Computed values

| Formula | Symmetry | System | Method | Remark | Result | expt. |
|---|---|---|---|---|---|---|
| MoVS4 | - | two-dimensional crystal, in the WMoS4 lattice | PBE | - | density of states within about 0.2 eV of the Fermi level 0.372 states/eV per atom; spin polarisation near the Fermi level 18.03 %; largest spin moment on one atom 0.584 μB | - |
| AuCo | R-3m, No. 166 | - | PBE | - | theoretical band gap 0.00 eV | - |
| AlYO3 | Imma, No. 74 | -0.75% [100] uniaxial strain | r2SCAN | - | lattice constant a 5.163 Å; lattice constant b 7.426 Å; lattice constant c 5.249 Å; density 5.409 g/cm³; mean distance to the nearest neighbour 1.953 Å; shortest distance from Al to its first shell of neighbours 1.875 Å | unstrained AlYO3 (Pnma): density = 5.37 g/cm³ (298 K, Ce-activated) |
| SnGe5Te3Se3 | - | two-dimensional crystal | PBEsol | - | mean distance to the nearest neighbour 2.621 Å; height between the outermost atoms 2.893 Å; lattice constant a 5.938 Å; lattice constant b 9.252 Å; mean distance from the Te site to its first shell of neighbours 2.815 Å | - |
| ordered Mg0.5Zn0.5S0.75Se0.25 | P3m1, No. 156 | in the Cd2Zn2S3Se lattice | PET-OMat-S (machine-learned potential) | - | bulk modulus 43 GPa | - |
| Nb2TaN3 | Pmn21, No. 31 | -1.6% isotropic strain within the (001) plane | PET-OMAD-S (machine-learned potential) | - | volume 10.4 Å³/atom | - |
| TaNbN2 | C2 | - | LDA | - | theoretical smallest direct gap 0.480 eV | - |
| WHfN2 | P-6m2, No. 187 | P-6m2 ordering, 62% unlike pairs | PBE | - | density of states within about 0.4 eV of the Fermi level 0.124 states/eV per atom; energy relative to the P-6m2 order with 25% unlike pairs -66.23 meV/atom | - |
| GdMg8Li4 | C2/m, No. 12 | - | PBE+U | - | volume 22.8 Å³/atom | - |
| Au4Pt | Im-3m, No. 229 | - | PBEsol | - | Drude plasma energy (mean over directions) 5.266 eV; resistivity times mean free path, ρλ (mean over directions) 13.00 10⁻¹⁶ Ω m² | - |
| YNaSi2O6 | P4/mmm, No. 123 | - | SevenNet-l3i5 (machine-learned potential) | without LO-TO splitting | top optical phonon 879 cm-1 | - |
| InSb3Se3Te3 | Cm, No. 8 | - | LDA | doubtful | density of states within about 0.2 eV of the Fermi level 0.046 states/eV per atom | - |
| AlSb | Cmcm, No. 63 | -1.5% [010] uniaxial strain | PBE | - | density of states within about 0.2 eV of the Fermi level 0.382 states/eV per atom; energy relative to the unstrained cell 0.447 meV/atom; uniaxial stress, positive in tension -0.421 GPa | - |
| VNbTi2O8 | C2/m, No. 12 | at 6 GPa | LDA | - | net moment 0.16 μB/atom | - |
| BiIn | Pmmn, No. 59 | -2% isotropic strain within the (001) plane | r²SCAN+D4 | doubtful: it includes the strain energy of another functional's geometry | energy relative to the unstrained cell 9.723 meV/atom | - |
| AuNiF4 | Cmmm | - | PBE+U | - | net moment 0.17 μB/atom | - |
| FeMnBa2O6 | P4/mmm, No. 123 | - | MACE-MPA-0 (machine-learned potential) | - | bulk modulus 117 GPa | - |
| CdLiH2 | P4/mmm, No. 123 | at 2.5 GPa | vdW-DF-cx | - | volume 11.0 Å³/atom | - |
| Sn2Ag3Au3 | Pmm2, No. 25 | at 10 GPa | PBEsol | - | theoretical band gap 0.00 eV | - |
| In3N2As | Imm2, No. 44 | -2% isotropic strain within the (001) plane | PBEsol | - | theoretical band gap 0.00 eV | - |
| anduoite (RuAs2) | - | +1% isotropic strain within the (001) plane | SevenNet-l3i5+D3(BJ) (machine-learned potential) | - | volume 16.9 Å³/atom | unstrained RuAs2 (Pnnm): volume = 16.61 Å³/atom (diffraction) |
| ordered Ge0.25Sn0.75O | P4mm, No. 99 | - | vdW-DF-cx | - | mean electron mass 0.29 m_e | - |
| HfCrCuSe4 | P2/m, No. 10 | -2% [001] uniaxial strain | HSE06 | - | net moment 0.43 μB/atom | - |
| ordered Hg0.2Zn0.8S0.6Se0.4 | Cm, No. 8 | +1% isotropic strain within the (0001) plane | PBEsol | doubtful: the gap is so narrow that the bands may be inverted | mean electron mass 0.06 m_e | - |